First-principles data

r²SCAN+SOC gives AuAsTe4 (C2/m) (at 6 GPa) a volume of 25.0 Å³ per atom.
When unstrained ScTe (NiAs type, P63/mmc) is measured, a = 4.12, c = 6.748 Å (298 K). When unstrained ScTe (hexagonal, P63/mmc) is measured, the density is 5.65 g/cm³ (298 K). r2SCAN gives NiAs-type ScTe (P63/mmc) (+1% uniaxial strain along [1-100]) a lattice constant c of 6.887 Å, a density of 5.561 g/cm³, a mean distance to the nearest neighbour of 2.952 Å, a shortest distance from Sc to its first shell of neighbours of 2.952 Å, a longest distance from Sc to its first shell of neighbours of 2.958 Å and a mean transverse strain of -0.271 %.
LDA gives HfTiV2Ge2 (I4mm) a computed band gap of 0.00 eV.
r2SCAN gives PbSnSSe (P2/m) (ε_[100] = -0.5%, uniaxial) a lattice constant a of 7.311 Å, a lattice constant b of 4.246 Å, a lattice constant c of 7.370 Å, a density of 6.728 g/cm³, a mean distance to the nearest neighbour of 2.980 Å and a shortest distance from Sn to its first shell of neighbours of 2.961 Å.
Hartree-Fock gives cuprous aluminum tetrachloride (I-4) a highest zone-centre vibration of the computed cell of 511.3 cm⁻¹.
PBEsol predicts that Na2LiTl2Br5 (C2/m) (remark: doubtful: the cell and its end members may not have kept one structure) has an energy of mixing from Na3Tl2Br5 and Li3Tl2Br5 in the C2/m structure of 17.99 meV/atom.
r2SCAN gives W3Mo (Cmmm) a lowest optical phonon at the zone centre (negative if imaginary) of 98.48 cm⁻¹.
HSE06 gives Cu2CdGeSe2S2 (P1) a lattice constant a of 5.584 Å, a lattice constant b of 5.586 Å, a lattice constant c of 6.812 Å, a density of 5.088 g/cm³ and a mean distance to the nearest neighbour of 2.339 Å.
PBEsol gives Ba6Te2S3Se (C2) a computed smallest direct gap of 1.795 eV.
r²SCAN+SOC predicts that Ta2Mo (Fmmm) has a density of states within about 0.2 eV of the Fermi level of 0.892 states/eV per atom and a mean Fermi velocity of 5.686 10⁵ m/s.
BEEF-vdW predicts that ZrTiPbO2 (Cmcm) has a net magnetic moment of 0.22 μB per atom.
LDA (VWN) gives V2PdAgS4 (P-3m1) a density of states within about 0.2 eV of the Fermi level of 0.432 states/eV per atom.
Experiment gives MoGe2 (Pnma) a volume of 15.65 Å³/atom (diffraction). MS-B86bl gives β-molybdenum digermanide a volume of 15.0 Å³ per atom.
PBEsol+DMFT predicts that PtPd2Cu (P4/mmm) has a computed band gap of 0.00 eV.
r2SCAN predicts that Y3Sc2InN6 (Cmmm) has a transverse speed of sound in a polycrystal of 4.716 km/s and an elastic Debye temperature of 653.6 K.
HSEsol gives VPt4 (I4/m) a volume of 14.3 Å³ per atom.